With PBE, we obtain for zinc-blende AlP in F-43m a VRH Poisson's ratio of 0.261, a hardness (Vickers, empirical estimate) of 7.117 GPa, a polycrystalline longitudinal elastic wave velocity vl of 7.946 km s⁻¹, a shear sound speed (polycrystalline) of 4.520 km s⁻¹ and a Debye temperature (elastic) of 543.5 K. In experiments on AlP (F-43m), the Knoop hardness is 500 kgf/mm² (zincblende) and the Debye temperature is 687 K (300 K). Calculations on zinc-blende InP in F-43m with PBE yield a VRH Poisson's ratio of 0.277, a hardness (Vickers, empirical estimate) of 4.674 GPa, a polycrystalline longitudinal elastic wave velocity vl of 4.699 km s⁻¹, a shear sound speed (polycrystalline) of 2.608 km s⁻¹ and a Debye temperature (elastic) of 289.7 K. In experiments on it, the Poisson's ratio is 0.292 (isotropic average of measured elastic constants), the Knoop hardness is 5.4 GPa, the longitudinal speed of sound is 5.16 km/s, the transverse speed of sound is 3.1 km/s (zincblende, 300 K) and the Debye temperature is 424 K (sphalerite, 200 K, calorimetric, from heat capacity at the stated temperature). Calculations on cubic RbNbO3 with PBEsol yield a VRH Poisson's ratio of 0.231, a polycrystalline longitudinal elastic wave velocity vl of 7.823 km s⁻¹, a shear sound speed (polycrystalline) of 4.628 km s⁻¹ and a Debye temperature (elastic) of 648.2 K. Calculations on Ti3NiSi8 in Pm-3m with LDA yield a VRH Poisson's ratio of 0.373, a polycrystalline longitudinal elastic wave velocity vl of 6.425 km s⁻¹, a shear sound speed (polycrystalline) of 2.892 km s⁻¹ and a Debye temperature (elastic) of 386.6 K. Calculations on MgO in Fm-3m with PBEsol yield a VRH Poisson's ratio of 0.187, a polycrystalline longitudinal elastic wave velocity vl of 9.608 km s⁻¹, a shear sound speed (polycrystalline) of 5.963 km s⁻¹ and a Debye temperature (elastic) of 929.8 K. When it is measured, the Poisson's ratio is 0.18 (295 K, Voigt-Reuss-Hill average of measured elastic constants), the longitudinal speed of sound is 9.68 km/s (periclase), the transverse speed of sound is 6.049 km/s (rock salt, 300 K, Hill average of single-crystal elastic constants, ultrasonic pulse) and the Debye temperature is 946 K (calorimetric, low-temperature limit). With PBE, we obtain for half-Heusler LuPtBi a VRH Poisson's ratio of 0.309, a polycrystalline longitudinal elastic wave velocity vl of 3.358 km s⁻¹, a shear sound speed (polycrystalline) of 1.766 km s⁻¹ and a Debye temperature (elastic) of 201.5 K. Experimentally, LuPtBi (F-43m) has a Debye temperature of 190 K (cubic half-Heusler, calorimetric, specific heat). Calculations on cuprite Cu2O with PBE yield a VRH Poisson's ratio of 0.475. When it is measured, the Poisson's ratio is 0.454 (single crystal, ultrasonic). Calculations on pyrite-type PtBi2 with PBEsol yield a VRH Poisson's ratio of 0.357, a polycrystalline longitudinal elastic wave velocity vl of 3.189 km s⁻¹, a shear sound speed (polycrystalline) of 1.505 km s⁻¹ and a Debye temperature (elastic) of 171.8 K. In experiments on it, the Debye temperature is 199 K (cubic beta phase, single crystal, calorimetric, relaxation calorimetry). With PBEsol, we obtain for V in Im-3m a VRH Poisson's ratio of 0.401, a polycrystalline longitudinal elastic wave velocity vl of 6.243 km s⁻¹, a shear sound speed (polycrystalline) of 2.538 km s⁻¹ and a Debye temperature (elastic) of 363.4 K. As measured, it has a Poisson's ratio of 0.365 (isotropic), a longitudinal speed of sound of 6023 m/s, or 6.023 km/s (293 K), a transverse speed of sound of 2805 m/s (bcc, polycrystal) and a Debye temperature of 380 K (bcc, calorimetric). With PBEsol, we obtain for Na3BiSe4 in I-43m (remark: doubtful) a VRH Poisson's ratio of 0.416, a shear sound speed (polycrystalline) of 0.886 km s⁻¹ and a Debye temperature (elastic) of 101.5 K. Calculations on rock-salt ScN in Fm-3m (on the lattice of HfN) with AM05 yield a VRH Poisson's ratio of 0.187, a polycrystalline longitudinal elastic wave velocity vl of 9.842 km s⁻¹, a shear sound speed (polycrystalline) of 6.105 km s⁻¹ and a Debye temperature (elastic) of 893.7 K. In experiments on unstrained ScN (Fm-3m), the Debye temperature is 721 K. With PBEsol, we obtain for HfZr3N4 in Pm-3m a VRH Poisson's ratio of 0.251, a polycrystalline longitudinal elastic wave velocity vl of 7.410 km s⁻¹, a shear sound speed (polycrystalline) of 4.275 km s⁻¹ and a Debye temperature (elastic) of 622.8 K. With PBEsol, we obtain for LiAg7 in Fm-3m a VRH Poisson's ratio of 0.342, a polycrystalline longitudinal elastic wave velocity vl of 3.938 km s⁻¹, a shear sound speed (polycrystalline) of 1.929 km s⁻¹ and a Debye temperature (elastic) of 252.9 K. With LDA, we obtain for diamond cubic Si in Fd-3m a VRH Poisson's ratio of 0.223, a hardness (Vickers, empirical estimate) of 9.937 GPa, a polycrystalline longitudinal elastic wave velocity vl of 8.798 km s⁻¹, a shear sound speed (polycrystalline) of 5.255 km s⁻¹ and a Debye temperature (elastic) of 642.5 K. Experimentally, Si (Fd-3m) has a Poisson's ratio of 0.27 (diamond, single crystal, 300 K), a Knoop hardness of 1150 kgf/mm² (cubic, 298 K), a longitudinal speed of sound of 9.04 km/s, a transverse speed of sound of 5.32 km/s (298 K, quasi-isotropic) and a Debye temperature of 645 K (single crystal, 280 K). Calculations on beta-SrBr2 in Fm-3m with PBE yield a VRH Poisson's ratio of 0.341, a polycrystalline longitudinal elastic wave velocity vl of 3.211 km s⁻¹, a shear sound speed (polycrystalline) of 1.576 km s⁻¹ and a Debye temperature (elastic) of 161.9 K. With PBE, we obtain for BaEu3O4 in Pm-3m a VRH Poisson's ratio of 0.248, a polycrystalline longitudinal elastic wave velocity vl of 4.498 km s⁻¹, a shear sound speed (polycrystalline) of 2.605 km s⁻¹ and a Debye temperature (elastic) of 330.3 K. Calculations on ordered Si0.875Ge0.125 in P-43m with r²SCAN yield a VRH Poisson's ratio of 0.215, a hardness (Vickers, empirical estimate) of 10.06 GPa, a polycrystalline longitudinal elastic wave velocity vl of 8.191 km s⁻¹, a shear sound speed (polycrystalline) of 4.936 km s⁻¹ and a Debye temperature (elastic) of 594.4 K. Calculations on spinel ZnGa2O4 with r²SCAN yield a VRH Poisson's ratio of 0.307, a polycrystalline longitudinal elastic wave velocity vl of 7.130 km s⁻¹, a shear sound speed (polycrystalline) of 3.761 km s⁻¹ and a Debye temperature (elastic) of 575.1 K. Calculations on Au in Fm-3m with PBE yield a VRH Poisson's ratio of 0.432, a polycrystalline longitudinal elastic wave velocity vl of 3.030 km s⁻¹, a shear sound speed (polycrystalline) of 1.050 km s⁻¹ and a Debye temperature (elastic) of 135.1 K. Measurements on Au (Fm-3m) find a Poisson's ratio of 0.42, a longitudinal speed of sound of 3240 m/s (293 K, hard-drawn), a transverse speed of sound of 1200 m/s (293 K, hard drawn) and a Debye temperature of 165 K (low-temperature value). With PBEsol, we obtain for Rb2PtH6 in Fm-3m a VRH Poisson's ratio of 0.295, a polycrystalline longitudinal elastic wave velocity vl of 2.499 km s⁻¹, a shear sound speed (polycrystalline) of 1.348 km s⁻¹ and a Debye temperature (elastic) of 175.7 K. With PBEsol, we obtain for NaI in Fm-3m a VRH Poisson's ratio of 0.272, a polycrystalline longitudinal elastic wave velocity vl of 2.802 km s⁻¹, a shear sound speed (polycrystalline) of 1.567 km s⁻¹ and a Debye temperature (elastic) of 162.4 K. As measured, it has a Poisson's ratio of 0.28, a longitudinal speed of sound of 2.731 km/s (NaCl structure, polycrystal, derived from elastic constants and density, VRH average), a transverse speed of sound of 1.518 km/s (NaCl structure, polycrystal, derived from elastic constants and density, VRH average) and a Debye temperature of 164 K (rocksalt, calorimetric, low-temperature limit). Calculations on alpha-quartz SiO2 with PBE (remark: doubtful) yield a VRH Poisson's ratio of 0.036. Experiment gives it a Poisson's ratio of 0.08 (α-quartz, isotropic average). With r2SCAN+SOC, we obtain for vacancy-ordered double perovskite Cs2SnBr6 in Fm-3m a VRH Poisson's ratio of 0.263, a polycrystalline longitudinal elastic wave velocity vl of 2.133 km s⁻¹, a shear sound speed (polycrystalline) of 1.210 km s⁻¹ and a Debye temperature (elastic) of 120.4 K. With WC, we obtain for L12 TiPd3 a VRH Poisson's ratio of 0.292, a polycrystalline longitudinal elastic wave velocity vl of 5.723 km s⁻¹, a shear sound speed (polycrystalline) of 3.104 km s⁻¹ and a Debye temperature (elastic) of 422.1 K.